Simulation summary

crystal & symmetry & theory & remark & result & observed \\
\hline
ZnSc8Hf6N15 & C2/m & r²SCAN & - & mean atomic volume 11 Å^3/atom & - \\
MgBe3Te4 & P21 & r2SCAN+rVV10 & - & calculated band gap 2.5 eV & - \\
Ga4GeSe4(101) & I-4, tetragonal & r2SCAN+rVV10 & - & surface energy σ 0.7 J/m² & - \\
WB2C2 & P-6m2, hexagonal & r²SCAN & - & mass per unit volume 9.55 g/cm3; ΔE vs. competing phases 448 meV/atom; cohesive energy per atom 6.89 eV atom⁻¹; electronic density of states at the Fermi level N(E_F) 0.12 per eV per atom & - \\
ScCoSb & F-43m, cubic & r²SCAN & - & maximum atomic magnetic moment μ_max 0.92 μ_B; saturation magnetic polarisation J_s 0.00 T; abs(P(E_F)) 0.00 %; lowest energy among non-FM spin configurations, referenced to FM -9 meV per magnetic atom & - \\
NdTiSbO6 & P312, trigonal & r2SCANh & - & ΔE_f -2.8 eV atom⁻¹ & - \\
Pt13V8O42 & C2/m, monoclinic & r2SCAN+U & - & calculated smallest direct gap 0.72 eV; calculated E_g (with SOC) 0.60 eV & - \\
Zn2AsI(211) & I-42d, tetragonal & r2SCAN+rVV10 & - & surface energy σ 0.6 J/m² & - \\
Cu2O(SeO3) & P213 & r2SCAN+U & - & B_0 69 GPa & bulk modulus = 74.8 GPa (cubic, quoted from earlier high-pressure experiment) \\
NaNbO2 & P6_3/mmc, hexagonal & r²SCAN & without LO-TO splitting & highest optical phonon frequency at Γ 698 1/cm & - \\
monoclinic Sr2SiO4 & - & HSE06 & - & calculated band gap 6.3 eV & - \\
Ca5Sn2Ge2Te3 & P4/mmm, tetragonal & r²SCAN & - & mass per unit volume 4.60 g/cm3; ΔE vs. competing phases 139 meV/atom; cohesive energy per atom 3.73 eV atom⁻¹; electronic density of states at the Fermi level N(E_F) 0.31 per eV per atom & - \\